DFT results

Ag3Cu4 [R-3m], (11-20) surface, 5.5 Å film | r2SCAN+SOC (remark: doubtful: it includes the strain energy of another functional's geometry) | surface energy per unit area: 1.24 J/m^2
monoclinic ordered WS₁.₅Te₀.₅ [Cm], sheet, thickness of 2 layers | rVV10 | theoretical minimum direct band gap: 0.624 eV
monoclinic Ag₂Ba₄N [P2₁/m] | DFT (PBEsol) | average volume per atom: 37.2 Å³/atom
tetragonal Ag₂GaGeSr [I4mm], neutral missing Ag atom (v_Ag), 25 atoms per supercell | r2SCAN meta-GGA | density of states N(E) averaged over approximately E_F ± 0.4 eV: 0.411 states/eV per atom
In7P3As4 [Imm2] | HSE06 hybrid DFT | theoretical largest gap near E_F: 0.756 eV | theoretical HOMO-LUMO energy gap ΔE_HL: 0.756 eV
tetragonal O₆SbScSr₂ [I4/m], neutral missing Sr atom (v_Sr), 30 atoms per supercell | DFT (PBEsol) (remark: doubtful: the moment doesn't fit the electron count, so bands are partly filled on this k-mesh) | total spin magnetic moment of the cell: 0.998 Bohr magnetons | maximum local spin moment: 0.092 Bohr magnetons
tetragonal F₄In₂Pb [I4/mmm], sheet, thickness of 3 layers | rVV10 | electron affinity χ: 3.46 eV
tetragonal AlRu₂Si [P4/mmm], (110)-oriented surface, 6.2 Å thin film | HSE06 hybrid DFT (remark: doubtful) | E_vac − E_F: 4.74 eV
orthorhombic F₆HgPb₂ [Immm], (110)-oriented surface, 10.0 Å thin film | r2SCAN+rVV10 (remark: doubtful: it includes the strain energy of another functional's geometry) | surface energy per unit area: 0.37 J/m^2
hexagonal Be₂Hf [P6/mmm], (112̄0)-oriented surface, 11.3 Å thin film | HSE06 hybrid DFT | E_vac − E_F: 4.36 eV
Pb5SnTe6 [P2/m], Se substituting for Te (site 2 of 4), 1 in 12 | PET-OMat-S (machine-learned potential) | substitution energy E_sub: -0.25 eV
CrGdO₄, (110) film, thickness ~10 Å, S replacing the outermost O atoms | HSE06 hybrid DFT | density of states N(E) averaged over approximately E_F ± 0.2 eV: 0.171 states/eV per atom | spin polarization near the Fermi level: 100 % | maximum local spin moment: 6.946 Bohr magnetons
cubic Cl₆Rb₂Re [Fm3̄m], (111)-oriented surface, 11.5 Å thin film | HSEsol (remark: not the ground state) | theoretical band gap E_g: 2.90 eV
trigonal C₂Hf₅Ta [P3m1], N-for-C substitution (N_C) (next to 3 Hf and 3 Ta), 12.5% N doping | DFT (PBEsol) | density of states N(E) averaged over approximately E_F ± 0.4 eV: 0.780 states/eV per atom
Zn3HgV4O14 [C2] | r2SCAN meta-GGA | enthalpy of formation: -2.12 eV/atom
Cu₂NiTi, (001) film, t_film ≈ 10 Å, surface ∥ parent {001}_tet, Ag replacing the outermost Cu | vdW-DF-cx | density of states N(E) averaged over approximately E_F ± 0.2 eV: 0.610 states/eV per atom
tetragonal Au₄PtY₅ [P4/mmm], (101)-oriented surface, 10.4 Å thin film | HSE06 hybrid DFT | density of states N(E) averaged over approximately E_F ± 0.2 eV: 0.526 states/eV per atom
monoclinic AlIn₂N₈Sc₂Y₃ [P2/m] | MACE-MPA-0 (machine-learned potential) | bulk modulus: 169 GPa
Cd3ZnO4 [Cmmm], neutral O vacancy (next to 4 Cd and 2 Zn), 32-atom cell | r2SCAN0 | theoretical largest gap near E_F: 1.755 eV | theoretical HOMO-LUMO energy gap ΔE_HL: 1.755 eV [measured: undoped Cd3ZnO4 (alloy, Fm-3m): optical gap 2.8 eV]
MnFeBr4 [R-3m], neutral Fe vacancy, 24-atom cell | rVV10 | density of states N(E) averaged over approximately E_F ± 0.4 eV: 0.702 states/eV per atom | spin polarization near the Fermi level: 8.35 % | total spin magnetic moment of the cell: 33.69 Bohr magnetons | maximum local spin moment: 4.492 Bohr magnetons
monoclinic AuCuSr₂ [P2₁/m] | WC | density of states N(E) averaged over approximately E_F ± 0.4 eV: 0.504 states/eV per atom
AlGeTe₃, neutral missing Te atom (v_Te) in a sheet, 40 atoms per supercell | r2SCAN meta-GGA | theoretical largest gap near E_F: 1.479 eV | theoretical HOMO-LUMO energy gap ΔE_HL: 1.479 eV
triclinic AlAs₃In₄P₂ [P1], neutral missing In atom (v_In) (site 2 of 4), 30 atoms per supercell | AM05 (remark: doubtful: the moment doesn't fit the electron count, so bands are partly filled on this k-mesh) | total spin magnetic moment of the cell: 0.681 Bohr magnetons | maximum local spin moment: 0.203 Bohr magnetons
Fr2PdH6 [Fm-3m], (110) surface, 12.8 Å film | HSE06 hybrid DFT | VBM depth below vacuum: 5.56 eV
tetragonal SnTa₂ [I4/mmm] | HSE06 hybrid DFT (remark: doubtful: it includes the strain energy of another functional's geometry) | enthalpy of formation: -0.10 eV/atom
monoclinic Ag₆Sn₅ [C2/c], neutral missing Sn atom (v_Sn) (site 3 of 3), Sn-rich environment, 44 atoms per supercell | PET-MAD-S 1.6 (machine-learned potential) | energy of formation: 0.86 eV
hexagonal BaNiO₃ [P6₃mc], (112̄0)-oriented surface, 11.2 Å thin film | HSE06 hybrid DFT | theoretical minimum direct band gap: 2.674 eV
rhombohedral PbS₂Sn [R3̄m], In-for-Sn substitution (In_Sn), sublattice concentration 1/7 | optB88-vdW | substitution energy E_sub: 0.26 eV
RbGdTe4 [P4/nbm], (100) surface, 13.5 Å film | DFT (PBEsol) | mean nearest-neighbour (NN) spacing: 3.004 angstrom | height difference between the highest and lowest nuclei in the film: 12.06 angstrom | shortest interatomic distance: 2.798 angstrom
rhombohedral Al₂B₂P₃Sb [R3m], neutral missing P atom (v_P) (site 3 of 3), 32 atoms per supercell | r2SCAN meta-GGA | mean outward displacement of first-shell atoms from the defect site: 0.119 angstrom | largest atomic shift in the host crystal: 0.953 angstrom
rhombohedral GaNTi₂ [R3m], (112̄0)-oriented surface, 5.9 Å thin film | HISS (remark: doubtful: it includes the strain energy of another functional's geometry) | surface energy per unit area: 2.22 J/m^2
trigonal AlN₂W [P3m1] | HSE06 hybrid DFT | density of states N(E) averaged over approximately E_F ± 0.2 eV: 0.168 states/eV per atom